Computed values

formula  space group  system  experiment  functional  remark  result
Cd2SSe  I41/amd  +1.5% biaxial strain in the (001) plane  -  TM  doubtful: the gap is so narrow that the bands may be crossed or inverted  calculated E_gap 0.06 eV
beta-MoNi4  -  -  -  HSE06  -  formation energy from the elements 0.10 eV/atom
W2N  P63/mmc  -  -  HSEsol  without LO-TO splitting  highest-frequency Γ mode without LO–TO splitting 620 1/cm
SrMg2In3Pd2  Cm  -  -  PBEsol  -  formation energy from the elements -0.52 eV/atom
Re6AlGe  Pm-3  -  -  r2SCAN+rVV10  -  formation energy from the elements 0.25 eV/atom
2H-MoTe2  P63/mmc  -  -  PBEsol on HSE06 bands+SOC  -  hole mobility in the ab plane at 300 K 129.4 cm²/Vs; hole drift mobility μ_p (∥ c, T = 300 K) 62.84 cm²/Vs; μ_h along the stress axis at 300 K 129.4 cm²/Vs; mean transverse hole mobility μ_h (⊥ loading axis, T = 300 K) 96.11 cm²/Vs
K2MgGeSe4  I-42m  +2.4% biaxial strain in the (110) plane  -  r2SCAN  -  calculated lowest direct bandgap 2.357 eV
SrHSCl  P63mc  -  -  HSE06  -  calculated E_gap 5.20 eV
Ag2Te  P63/mmc  -  Ag2Te (P21/c): volume 22.58 Å³/atom (295 K, diffraction)  LDA  -  mean atomic volume 23.2 A^3/atom
Sn3BiSbSe6  P312  -  -  PBEsol  -  DOS within ~0.4 eV of E_F 0.169 states/eV per atom; Hill shear modulus 18.75 GPa; Young's modulus (Voigt–Reuss–Hill average) 48.88 GPa; highest Γ-point phonon frequency of the simulation cell 163.7 1/cm; Poisson's ratio (Hill) 0.303; longitudinal sound velocity v_l (polycrystalline) 3.273 km/s
Ag2CuRu  I-4m2  -  -  rSCAN  doubtful: it includes the strain energy of another functional's geometry  formation energy from the elements 0.49 eV/atom
La4N2Te3  C2/c  -  -  HSE06  -  calculated lowest direct bandgap 1.828 eV
TiRhCu2  P4/mmm  -  -  SG4  without LO-TO splitting  highest-frequency Γ mode without LO–TO splitting 263 1/cm
Al5N2As3  R3m  on the lattice of Al5N2P3  -  LDA  -  calculated E_gap 0.00 eV
Sr2SbH  P4/nmm  -  -  PBEsol  -  lowest optical-branch frequency at the BZ center (negative for an imaginary mode) 60.88 1/cm
AgAl4Si  R-3m  -  -  SCAN  doubtful: it includes the strain energy of another functional's geometry  formation energy from the elements 0.00 eV/atom
MgAs2  I4122  -  -  PET-OMAD-S (machine-learned potential)  -  lowest optical-branch frequency at the BZ center (negative for an imaginary mode) 60.31 1/cm; κ_l,avg (300 K) 3.006 W/(m K); κ_L (⊥ c, 300 K) 2.530 W/(m K); c-axis lattice thermal conductivity at 300 K 3.959 W/(m K); average κ_L at 300 K (isotopically pure) 3.022 W/(m K)
MgZnHgCl6  Cm  -  -  rVV10  doubtful  harmonic average of the effective mass of holes over crystal directions 1.139 m0
LaYO4  P1  +4.5% biaxial strain in the (010) plane  -  r2SCAN  -  mean atomic volume 15.0 A^3/atom
Ga2BP3  P3m1  +1.2% uniaxial strain along [0001]  -  PET-OMat-S (machine-learned potential)  -  energy relative to the unstrained structure 1.529 meV/atom; axial stress under uniaxial loading (tensile positive) 2.333 GPa
Nb6Mo5W  Imm2  -  -  PBEsol  -  mean atomic volume 16.3 A^3/atom
WAu3  Pmmm  -  -  optB86b-vdW  doubtful: it includes the strain energy of another functional's geometry  formation energy from the elements 0.33 eV/atom
NiZnGa  Pmmm  -  -  SevenNet-0 (machine-learned potential)  -  mean atomic volume 15.2 A^3/atom
1T-SiTe2  -  +2% uniaxial strain along [11-20]  -  LDA  -  lowest optical-branch frequency at the BZ center (negative for an imaginary mode) 82.95 1/cm
BaLuO6Br  P312  -  -  r2SCAN  without LO-TO splitting  highest-frequency Γ mode without LO–TO splitting 633 1/cm
PtPd2Tl  C2/m  -  -  HSE06  -  mean atomic volume 16.5 A^3/atom
Cs4BeSb2  R-3m  -  -  HSE06  -  calculated lowest direct bandgap 1.784 eV
MgWO4  I41/a  -  MgWO4 (P2/c): static permittivity 18 (298 K, eps11 component, 5-500 kHz)  r2SCAN  -  static dielectric constant ε_0 18.8
RbCsPdC2  P3m1  -  -  PET-OMAD-S (machine-learned potential)  -  formation energy from the elements 0.07 eV/atom
AlSBr  C2/m  -  -  r2SCAN+rVV10  -  mean atomic volume 25.8 A^3/atom
KCoO2  P4/nmm  -  -  r2SCAN+SOC  not the ground state  magnetic moment 1.00 μB/atom
Ba2SrMg  F-43m  -  -  HSE06  -  longitudinal sound velocity v_l (polycrystalline) 2.563 km/s; polycrystalline shear wave velocity 1.522 km/s; θ_D^el 137.6 K